Computed values

VW (Fd-3m) by r2SCAN+SOC -> DOS within ~0.2 eV of E_F 0.924 states/eV per atom, mean Fermi velocity ⟨v_F⟩ 4.901 10⁵ m/s
Au3Al (Imm2) by SOGGA -> V/N 16.3 Å³/atom
Al2 In1 N4 Y1 (No. 82) by r2SCAN (remark: without LO-TO splitting) -> top zone-centre optical mode 692 cm^-1
Ga1 In4 N5 (No. 166) by r2SCAN -> lowest q = 0 optical phonon frequency ν_opt (minus sign if imaginary) 72.82 cm^-1
ZnAl₂O₄ spinel (No. 227), -0.75% uniaxial strain parallel to [111] by r2SCAN -> strain energy E_s 0.602 meV/atom, uniaxial normal stress (compression negative) -2.723 GPa
MgSe (P4/nmm) by M05-2X -> calculated energy gap 5.41 eV; vs experiment: MgSe (zincblende, F-43m): band gap = 4.0 eV
Zn4SeS3F4 (P1) by PBEsol -> lowest q = 0 optical phonon frequency ν_opt (minus sign if imaginary) 34.11 cm^-1, mean electronic dielectric constant ε_∞ 3.607, zero-frequency electronic refractive index (directional average) 1.899
Hf4 S5 Se5 Zr1 (No. 156) by rVV10 -> enthalpy of formation -1.49 eV/atom
Al1 In1 Mg1 Te4 (No. 82), -1% uniaxial strain parallel to [100] by PBEsol -> lowest q = 0 optical phonon frequency ν_opt (minus sign if imaginary) 51.04 cm^-1, mean electronic dielectric constant ε_∞ 8.625, zero-frequency electronic refractive index (directional average) 2.937
Ge3Ga3Sb3SeS2 (P31m) by rVV10 -> V/N 27.2 Å³/atom
Ca1 O2 Sr1 (No. 166) by PBEsol -> enthalpy of formation -2.90 eV/atom
Ag2 Be1 Pb1 Se4 (No. 82) by r2SCAN -> V/N 25.3 Å³/atom
Si2CN4 (Aea2) by r2SCAN (remark: without LO-TO splitting) -> top zone-centre optical mode 2336 cm^-1
Cd1 In2 O6 Si1 (No. 148) by GW (G0W0@PBEsol) -> calculated lowest direct band-gap energy E_dir 2.829 eV
As3 Ga1 In4 P2 (No. 44) by PET-MAD-S 1.6 (machine-learned potential) -> isotropic shear modulus μ (Hill approximation) 30.07 GPa, VRH-averaged elastic modulus E 77.43 GPa, ν (Hill average) 0.287, Vickers hardness H_V from an empirical formula 4.541 GPa, polycrystalline longitudinal sound velocity 4.411 km/s, polycrystalline shear wave velocity 2.410 km/s
Zn2Zr3O8 (C2/m) by r2SCAN -> ε(0) 25.6
S4 Se2 Sn3 (No. 12) by rev-vdW-DF2 -> enthalpy of formation -0.39 eV/atom
Nb1 Ni2 (No. 227) by HSEsol -> lowest q = 0 optical phonon frequency ν_opt (minus sign if imaginary) 52.30 cm^-1
MgCdSn2O6 (Pm) by PBEsol -> bulk modulus 108 GPa
Ag1 F2 (No. 14), ε_biax = +1% in the (001) plane, all other strains zero by HSE06 -> calculated energy gap 0.00 eV; vs experiment: unstrained Ag1 F2 (alpha-Ag1 F2, Pbca): band gap = 2.2 eV (ceramic, spectroscopic ellipsometry)
Ga1 Ge1 Ta2 (No. 160) by HSE06 -> calculated energy gap 0.00 eV
B6 Nb2 Y1 (No. 191) by optB86b-vdW -> V/N 10.0 Å³/atom
Hf3 N4 Nb1 (No. 47) by HSE06 -> V/N 11.3 Å³/atom
C6 Ge1 Si3 (No. 8) by rMS-RPBEl -> V/N 9.9 Å³/atom